Task: estimate the r²SCAN result for B5N3PAs [Imm2, #44] (+3% biaxial strain in the (100) plane).
Answer: lattice constant a 2.840 Å, lattice constant b 2.963 Å, lattice constant c 20.84 Å, density 3.825 g/cm³, mean distance to the nearest neighbour 1.746 Å and shortest distance from As to its first shell of neighbours 1.963 Å

Q: What does AM05 give for LiAlS2 [I-42d, #122]?
A: The calculated smallest direct gap is 3.551 eV.

Q: What does r²SCAN give for Cu2Al2SeSTe2 [C2, #5] (+1.5% uniaxial strain along [010])?
A: The lowest optical phonon at the zone centre (negative if imaginary) is 60.06 cm⁻¹.

Task: estimate the HSE06 result for Pb3SiO8 [Cmmm, #65] (on the lattice of Sn3SiO8).
Answer: calculated band gap 1.7 eV

Task: estimate the r²SCAN result for Y4PSb3 [Cmmm] (on the lattice of Sc4PSb3).
Answer: mean distance to the nearest neighbour 2.827 Å and mean distance from the Y site to its 6 nearest neighbours 2.877 Å

Task: estimate the HISS result for CaAgMgSi2 [I-4m2] (remark: without LO-TO splitting).
Answer: highest zone-center phonon frequency 477 cm⁻¹

Q: What does SevenNet-l3i5 (machine-learned potential) give for CdAl4As4S [R3m, #160] (-1% biaxial strain in the (10-10) plane)?
A: The volume is 24 Å³ per atom.

Q: What does LAK give for Fr2RbBiF6 [Fm-3m] (remark: doubtful: it includes the strain energy of another functional's geometry)?
A: The formation energy is -2.9 eV per atom.

Q: What does PET-OMat-S (machine-learned potential) give for IrNiCu [I4mm, #107] (at 2.5 GPa)?
A: The volume is 12 Å³ per atom.

Task: estimate the LDA result for Zn3S2Te [R3m, #160] (remark: doubtful: it includes the strain energy of another functional's geometry).
Answer: formation energy -0.6 eV per atom

Experiment gives InNbO4 (P2/c) a volume of 11.96 Å³/atom (diffraction).
Task: estimate the LDA result for wolframite-type InNbO4.
Answer: volume 12 Å³ per atom

Task: estimate the PBEsol result for Lu2CrO6 [I-42m, #121] (+4.5% shear strain between [110] and [001]).
Answer: calculated band gap 2.2 eV

Q: What does r²SCAN give for W2Ga [Fmmm]?
A: The highest zone-centre vibration of the computed cell is 227.7 cm⁻¹.

Task: estimate the r2SCAN+rVV10 result for HfVTi2S8 [P3m1, #156] (on the lattice of HfZrTi2S8).
Answer: mean distance to the nearest neighbour 2.465 Å and mean distance from the V site to its 6 nearest neighbours 2.429 Å

Task: estimate the PBEsol result for La5ScIn2N2 [I4/mmm, #139].
Answer: formation energy -0.9 eV per atom

Q: What does BLYP give for KIrSe2 [R-3m, #166]?
A: The mean electron effective mass is 0.37 electron masses.

Task: estimate the PBEsol result for NaBiF6 [P312, #149] (remark: without LO-TO splitting).
Answer: highest zone-center phonon frequency 542 cm⁻¹

Q: What does HSE06 give for Be2PbZnTe4 [P3m1, #156] (on the lattice of Be2HgZnTe4)?
A: The calculated smallest direct gap is 1.612 eV.

Q: What does PBEsol give for YNbO4 [C2/m, #12] (remark: doubtful)?
A: The hole mass (harmonic mean over directions) is 8.194 m_e.

Task: estimate the HSE06 result for Ga4Ge4Te3S [Pm, #6] (remark: doubtful: it includes the strain energy of another functional's geometry).
Answer: energy of mixing from GaGeTe and GaGeS in the R-3m structure 7.425 meV/atom

Q: What does PBEsol give for B5N3As2 [Imm2, #44]?
A: The density of states within about 0.2 eV of the Fermi level is 0.043 states/eV per atom.

Q: What does r2SCANh give for MgHgZn3S5 [R3m]?
A: The calculated band gap is 2.0 eV.

Q: What does OFR2 give for MgZn4Se2Te3 [R3m, #160] (on the lattice of MgCd4Se2Te3)?
A: The calculated band gap is 0.4 eV.

Q: What does optPBE-vdW give for Mg2CdZnO4 [P-4m2, #115] (-1% uniaxial strain along [001])?
A: The energy relative to the unstrained cell is 0.215 meV/atom and the uniaxial stress, positive in tension is -0.450 GPa.